Calculated properties

formula; symmetry; system; method; remark; result; expt.
W6AlSiC4; P-6m2; +2% uniaxial strain along [1-100], other dimensions held; r2SCAN; -; density of states within about 0.4 eV of the Fermi energy 0.584 states/eV per atom; -
monoclinic TiZr6HfN8; P2/m, #10; ε = +3% along [010], all other strain components zero; r2SCAN; -; "density of states within about 0.4 eV of the Fermi energy 0.347 states/eV per atom; strain energy 14.37 meV/atom; uniaxial stress σ (positive in tension) 12.83 GPa"; -
tetragonal VTiHf2N4; P4mm, #99; P = 2 GPa; PBEsol; -; calculated bandgap 0.0 eV; -
rock-salt AgCl; Fm-3m, #225; +1.6% [001] uniaxial strain; GW (G0W0@PBE); -; calculated lowest direct band-gap energy E_dir 4.476 eV; unstrained AgCl (Fm-3m): smallest direct gap = 5.1 eV (roughly, at an unstated temperature, from the absorption edge)
SnGeSe2; Pmn21; -; HSE06@PBE; -; calculated lowest direct band-gap energy E_dir 1.177 eV; -
monoclinic HfGeSi2O8; Pm, #6; ε_biax = +3% in the (010) plane; PBE; -; electron effective mass 0.52 m₀; -
rhombohedral AlAuCl4; R-3m, #166; -; LDA; -; density of states within about 0.2 eV of the Fermi energy 0.611 states/eV per atom; -
orthorhombic Ti3ZrO8; C222, #21; ε_biax = +0.8% in the (010) plane; PW91; doubtful; mh* (harmonic average over directions) 2.428 m₀; -